At the GFN1-xTB (tight binding) level, zinc-blende BP shows a calculated band-gap energy of 2.08 eV. As measured, it has a band gap of 2.2 eV (powder, optical spectroscopy). According to HSE, ordered Hf₀.₂₅Zr₀.₅Ti₀.₂₅O₂ in I-4 (uniaxial strain ∥ [110]: +2%) has a calculated band-gap energy of 5.01 eV. At the HSE06@PBE level, In₅GaTe₂Se₄ in P3m1 (remark: doubtful: the gap is so narrow that the bands may be crossed or inverted) shows a calculated band-gap energy of 0.14 eV. At the GGA-PBEsol level, Ag₃Ni₃Sn₂ in R3m shows a calculated band-gap energy of 0.00 eV. According to LDA, ordered YSc₀.₅In₀.₅N₂ in Pmmm has a calculated band-gap energy of 0.55 eV. According to GGA-PBEsol, BaSrHfTiO6 in P4/nmm has a calculated band-gap energy of 1.79 eV. According to PBE0, BaFBr in P4/nmm (in the BaFCl lattice) has a calculated band-gap energy of 6.58 eV. When unstrained BaFBr (P4/nmm) is measured, the optical gap is 7.6 eV (excitation spectrum threshold). At the HSE level, GaSc₃O₆ in R3 (biaxial ε∥ = -0.5%, (0001) plane) shows a calculated band-gap energy of 6.18 eV. At the GLLB-SC level, SnPtS4 in P3m1 shows a calculated band-gap energy of 0.93 eV. According to GGA-PBE, ordered Ta₀.₅Nb₀.₅C in Pmc2₁ (in the TaNbN₂ lattice) has a calculated band-gap energy of 0.00 eV. According to LDA+U, LaCo₃B₄O₁₂ in R32 has a calculated band-gap energy of 2.08 eV. At the PBE0 level, high-temperature clinoenstatite (MgSiO₃) in C2/c ((001) in-plane biaxial strain of +3%, no out-of-plane cell relaxation) shows a calculated band-gap energy of 7.10 eV. Experimentally, unstrained MgSiO3 (enstatite, Pbca) has a band gap of 8.8 eV (300 K, normal-incidence specular reflectance). According to GGA-PBE, ordered Ba₀.₅Sr₀.₅TiO₃ in P4/mmm (in the BaSrHf₂O₆ lattice) has a calculated band-gap energy of 1.49 eV. In experiments on Ba0.5Sr0.5TiO3 (alloy, Pm-3m), the optical gap is 3.96 eV (film). At the WC level, ordered BaHf₀.₅Zr₀.₅O₃ in P4/mmm (uniaxial strain ∥ [110]: -1%) shows a calculated band-gap energy of 3.25 eV. At the GGA-PBEsol level, TaNbAsP in Imm2 (-2.4% biaxial strain in the (010) plane) shows a calculated band-gap energy of 0.00 eV. At the HSE level, AlBN2 in C2/m shows a calculated band-gap energy of 4.12 eV. At the revTPSS level, HfMoC₂ in P4/mmm (in the HfTiC₂ lattice) shows a calculated band-gap energy of 0.00 eV. At the rev-vdW-DF2 level, AlNbTe₄ in I222 (under +6.75% shear between [010] and [001]) shows a calculated band-gap energy of 0.43 eV. At the GGA-PBEsol level, ordered PbTi₀.₅Hf₀.₅O₃ in Amm2 shows a calculated band-gap energy of 2.19 eV. At the GGA-PBEsol level, S in Pm-3m shows a calculated band-gap energy of 0.00 eV. As measured, S (Fddd) has a band gap of 2.6 eV (300 K). According to HSE06@PBE, theta-Al₂O₃ has a calculated band-gap energy of 6.29 eV. In the lab, it shows a band gap of 7.4 eV (θ). According to PBE+D3, wurtzite CdS in P63mc (+2.4% uniaxial strain along [0001]) has a calculated band-gap energy of 1.10 eV. In experiments on unstrained CdS (hexagonal, P63mc), the band gap is 2.42 eV. According to GGA-PBE, ordered PbTe₀.₅S₀.₅ in P4/mmm has a calculated band-gap energy of 0.15 eV. According to HSE03, ScInCS in P3m1 has a calculated band-gap energy of 1.44 eV. According to HSE06@PBE, Mg2HfSiO6 in R3 has a calculated band-gap energy of 6.66 eV. At the HSE level, ordered ZnS₀.₅Se₀.₅ in Ima2 shows a calculated band-gap energy of 2.57 eV. At the HSE06+D3(BJ) level, a 2D sheet of As₂Se₃ (uniaxially strained by +2.4% along a shortest lattice vector, transverse dimensions unchanged) shows a calculated band-gap energy of 1.11 eV. According to GGA-PBE, Ta2Nb3CN4 in P3m1 has a calculated band-gap energy of 0.00 eV. At the r²SCAN+D3(BJ) level, ordered Sn₀.₅Si₀.₅O₂ in Cmmm ((100) in-plane biaxial strain of +1.6%, no out-of-plane cell relaxation) shows a calculated band-gap energy of 2.14 eV. At the r²SCAN+rVV10 level, PtGeSe₂ in P4mm shows a calculated band-gap energy of 0.00 eV. According to GW (G0W0@PBE), h-BN in P63/mmc (at 1 GPa) has a calculated band-gap energy of 4.75 eV. Measurements on BN (hexagonal, P63/mmc) at ambient pressure find a band gap of 6.4 eV (approximate). According to GGA-PBEsol, TaCrN₂ in P3m1 (nonmagnetic calculation) has a calculated band-gap energy of 0.00 eV.